Q: What does r2SCAN give for RuNi in P4/mmm (+3% shear strain between [001] and [100]) (remark: without LO-TO splitting)?
A: The top zone-centre optical mode is 246 cm^-1.

Task: estimate the SevenNet-l3i5 (machine-learned potential) result for VNbO4 in Pmmm (remark: without LO-TO splitting).
Answer: top zone-centre optical mode 713 cm^-1

Task: estimate the PBE result for NiAs-type MgTe in P6₃/mmc (remark: without LO-TO splitting).
Answer: top zone-centre optical mode 297 cm^-1

Task: estimate the PET-MAD-S 1.6 (machine-learned potential) result for NZr in Fm3̄m (with the lattice vectors of InN) (remark: without LO-TO splitting).
Answer: top zone-centre optical mode 445 cm^-1

Q: What does rev-vdW-DF2 give for a sheet of PtTe (remark: without LO-TO splitting)?
A: The top zone-centre optical mode is 164 cm^-1.

Task: estimate the MACE-MPA-0 (machine-learned potential) result for BaCaO₆Sn₂ in P4/mmm (remark: without LO-TO splitting).
Answer: top zone-centre optical mode 746 cm^-1

Task: estimate the PBE result for ceria (CeO2) in Fm-3m (remark: without LO-TO splitting).
Answer: top zone-centre optical mode 417 cm^-1
Measurements on CeO2 (Fm-3m) find a highest zone-centre phonon of 465 cm⁻¹ (fluorite).

Task: estimate the GFN1-xTB (tight binding) result for Al₅As₂P₂Sb in I4̄m2 (remark: without LO-TO splitting).
Answer: top zone-centre optical mode 409 cm^-1

Task: estimate the rVV10 result for AsI₂PbY in P6̄m2 (remark: without LO-TO splitting).
Answer: top zone-centre optical mode 254 cm^-1

Q: What does MACE-MPA-0+D3(BJ) (machine-learned potential) give for AlGaSb₂ in P4̄m2 (remark: without LO-TO splitting)?
A: The top zone-centre optical mode is 300 cm^-1.

Q: What does PET-OMat-S (machine-learned potential) give for Co₃GePdSi₃ in R3 (remark: without LO-TO splitting)?
A: The top zone-centre optical mode is 382 cm^-1.

Q: What does MACE-MPA-0+D3(BJ) (machine-learned potential) give for HfSeTe in P2/m (under uniaxial strain of +2.4% in the [100] direction) (remark: without LO-TO splitting)?
A: The top zone-centre optical mode is 192 cm^-1.

Task: estimate the PET-MAD-S 1.6 (machine-learned potential) result for GeSi2 in C2/m (-1.5% biaxial strain in the (001) plane) (remark: without LO-TO splitting).
Answer: top zone-centre optical mode 512 cm^-1

Task: estimate the PBE result for S₂Sn in P4₂/mnm (remark: without LO-TO splitting).
Answer: top zone-centre optical mode 337 cm^-1
Measurements on S2Sn (P-3m1) find a highest zone-centre phonon of 339 cm⁻¹ (single crystal, room-temperature far-infrared reflectivity).

Task: estimate the PBE+D3 result for Sb2Te3 in R-3m (remark: without LO-TO splitting).
Answer: top zone-centre optical mode 165 cm^-1
Experiment gives it a highest zone-centre phonon of 165 cm⁻¹ (rhombohedral, Raman spectroscopy).

Q: What does r2SCAN give for BaS in Fm-3m (on the lattice of PbS) (remark: without LO-TO splitting)?
A: The top zone-centre optical mode is 216 cm^-1.
When unstrained BaS (NaCl type, Fm-3m) is measured, the zone-centre TO phonon is 158 cm⁻¹.